DFT results

## olivine-type beryllium aluminum oxide
DFT-PBE results
energy of formation: -2.93 eV per atom
experiment: formation enthalpy = -2301 kJ/mol (298 K, Kubaschewski's thermochemical tables)

## marcasite-type ruthenium diarsenide
PBE+D3 results
lattice constant a: 5.436 Å
lattice constant b: 6.181 Å
lattice constant c: 2.967 Å
experiment: a = 5.428, b = 6.183, c = 2.969 Å (diffraction, on the paper's own axes)

## Bi2CdS4 (space group C2/m, no. 12), structure relaxed with r2SCAN+rVV10
QSGW results
calculated band gap: 2.23 eV

## rock-salt hafnium monocarbide (space group Fm-3m, no. 225)
r²SCAN, corrected for spin-orbit coupling results
energy of formation: -1.09 eV per atom
experiment: formation enthalpy = -230.3 kJ/mol (B1, 298 K)

## β-GaS (space group P63/mmc)
optB88-vdW, Reuss's bound, as under hydrostatic pressure results
bulk modulus: 29 GPa
experiment: bulk modulus = 37 GPa

## CeRu4P12 (space group Im-3)
r²SCANh results
lattice constant a: 8.041 Å
experiment: a = 8.042 Å (polycrystal, X-ray diffraction)

## zinc-blende cuprous bromide
BEEF-vdW results
remark: without LO-TO splitting
top optical phonon: 103 cm⁻¹
experiment: highest zone-centre phonon = 135 cm⁻¹ (77 K, inelastic neutron scattering)

## Sc2Al (space group P6_3/mmc, no. 194)
DFT-r2SCAN results
energy of formation: -0.37 eV per atom

## C15 ZrFe2 (space group Fd-3m, no. 227)
rVV10 results
net moment: 0.99 μB per atom
experiment: saturation moment per atom = 1.04 μB (cubic Laves, polycrystal, 4.2 K, saturation magnetization)

## MnP-type NiSi (space group Pnma)
r²SCAN+rVV10 results
isotropic shear modulus: 93.3 GPa
isotropic Young's modulus: 240 GPa
isotropic Poisson's ratio: 0.284
elastic constant C11: 304 GPa
elastic constant C12: 180 GPa
elastic constant C13: 98.7 GPa
experiment: NiSi (Pnma): Young's modulus = 132 GPa (average for polycrystalline thin film)

## NaCl-type potassium iodide, structure relaxed with r2SCAN+rVV10
LAK results
calculated band gap: 4.59 eV
experiment: band gap = 6.0 eV (rocksalt)

## wurtzite AlN (space group P63mc)
DFT (LDA) results
lattice constant a: 3.089 Å
lattice constant c: 4.943 Å
experiment: a = 3.112 Å (wurtzite, 300 K)

## LaNi (space group Cmcm)
BLYP results
lattice constant a: 3.934 Å
lattice constant b: 11.216 Å
lattice constant c: 4.440 Å
experiment: a = 3.907, b = 10.81, c = 4.396 Å (on the paper's own axes)

## Li2WO4 (space group R-3)
revPBE results
lattice constant a: 14.780 Å
lattice constant c: 9.855 Å
experiment: a = 14.361 Å (trigonal, 300 K, powder XRD)

## rutile stannic oxide (space group P4_2/mnm, no. 136)
BEEF-vdW results
remark: without LO-TO splitting
top optical phonon: 703 cm⁻¹
experiment: highest zone-centre phonon = 773 cm⁻¹ (rutile (cassiterite), Raman)

## perovskite potassium cobalt trifluoride
r²SCAN+D3 results
remark: with PBEsol+U's ε∞
highest phonon at Γ with LO-TO splitting: 528 cm⁻¹

## Cs2CuNbSe4 (space group Fddd), on the r2SCAN+rVV10 structure
DD-RSH-CAM with spin-orbit coupling results
calculated least direct gap: 3.63 eV

## AlV4S8 (space group F-43m)
BLYP results
lattice constant a: 9.934 Å
experiment: a = 9.656 Å (X-ray powder diffraction)

## beta-LiAl (space group Fd-3m)
B3LYP results
energy of formation: -0.33 eV per atom
experiment: formation enthalpy = -48.6 kJ/mol (experimental value quoted from Barin's thermochemical tables)

## monoclinic CuO (space group C2/c)
r²SCANh results
remark: it relaxed far from the starting structure
calculated least direct gap: 2.02 eV

## rock-salt europium(II) selenide
r²SCAN+D4 results
remark: the same as without the splitting, since it is a metal in r²SCAN+D4
highest phonon at Γ with LO-TO splitting: 137 cm⁻¹
experiment: zone-centre LO phonon = 189 cm⁻¹ (cubic, 2 K, IR measurement)

## zinc-blende CdSe (space group F-43m)
r²SCAN+D3 results
energy of formation: -0.74 eV per atom
experiment: CdSe (α, P63mc): formation enthalpy = -136.6 kJ/mol (298.15 K, emf)

## YLF (yttrium lithium fluoride)
r²SCANh results
elastic constant C33: 174 GPa
elastic constant C44: 41.8 GPa
elastic constant C66: 24.1 GPa
experiment: C33 = 156 GPa (single crystal), C44 = 40.9 GPa (tetragonal, single crystal, 298 K), C66 = 17.7 GPa (single crystal)

## Ag3PO4 (space group P-43n), on the r2SCAN structure
LC-ωPBE results
calculated least direct gap: 7.48 eV

## cubic magnesium stannide
SCAN results
lattice constant a: 6.724 Å
experiment: a = 6.76 Å (cF12)

## InGaO3 II
B3LYP results
calculated band gap: 3.38 eV
experiment: InGaO3 (β-Ga2O3 type, C2/m): band gap = 3.3 eV (approximate)

## Hf3Ge2 (space group P4/mbm)
revTPSS results
volume: 18.3 Å³ per atom

## Sr2SnSe5 (space group P2_12_12, no. 18), structure relaxed with r2SCAN+rVV10
GLLB-SC results
calculated least direct gap: 2.03 eV

## La3Si2 (space group P4/mbm, no. 127)
PET-OMat (a learned potential that was trained on PBE), at its own relaxed structure and not DFT's results
volume: 28.0 Å³ per atom

## CuSiO3·H2O dioptase
PET-OMat, Reuss's bound at 300 K, on a structure that the potential relaxed and DFT didn't results
bulk modulus: 85 GPa

## CaFeSi2O6 (space group C2/c, no. 15)
B3LYP results
remark: in its own antiferromagnetic order
net moment: 0.00 μB per atom

## YAuGe (space group P6_3mc, no. 186)
r²SCAN+D3 results
longitudinal speed of sound: 4.28 km/s
transverse speed of sound: 2.35 km/s
Debye temperature: 283 K
experiment: Debye temperature = 289 K (calorimetric, T^3 term of the low-temperature specific heat)